First-principles data

r²SCAN gives ordered Ta₃Ge₀.₅Si₀.₅ (Pm3̄) an electronic density of states near the Fermi level (within about 0.2 eV) of 0.990 states/eV per atom.
MACE-MPA-0 (machine-learned potential) predicts that PbFeO2 (P4/mmm) (remark: doubtful: it relaxed to a cell whose proportions differ from the given one's by over 8%) has an atomic volume of 15.1 A^3/atom.
PBEsol gives gamma-CuBr (F-43m) (-1% uniaxial strain along [111]) (remark: without LO-TO splitting) a highest-frequency Γ mode without LO–TO splitting of 150 1/cm. Measurements on unstrained CuBr (F-43m) find a highest zone-centre phonon of 138 cm⁻¹ (single crystal, 80 K, Raman).
PBE predicts that HgZn2PSb (P4mm) (on the lattice of HgZn2PAs) (remark: doubtful) has an electronic density of states near the Fermi level (within about 0.2 eV) of 0.368 states/eV per atom.
r²SCAN predicts that Ba2ZrPbO6 (P4/mmm) (+1% uniaxial strain along [001]) has an electron effective mass of 0.22 m_0.
PBEsol gives Pd₄LuP₂ (P4₂/mnm) a density of 10.21 g/cm^3, a mean nearest-neighbour distance of 2.452 Å, a cell length a of 7.765 Å, a c-axis length of 3.573 Å and an average nearest-neighbor distance at the 9-coordinate Pd site of 2.698 Å.
PET-OMAD-S (machine-learned potential) gives PbCsBr₃ (I4/mcm) an atomic volume of 39.1 A^3/atom. As measured, PbCsBr3 (Pnma) has a volume of 39.66 Å³/atom (293 K, diffraction).
LDA predicts that ordered InSe₀.₇₅S₀.₂₅ (P3m1) has a bulk modulus B0 of 34 GPa.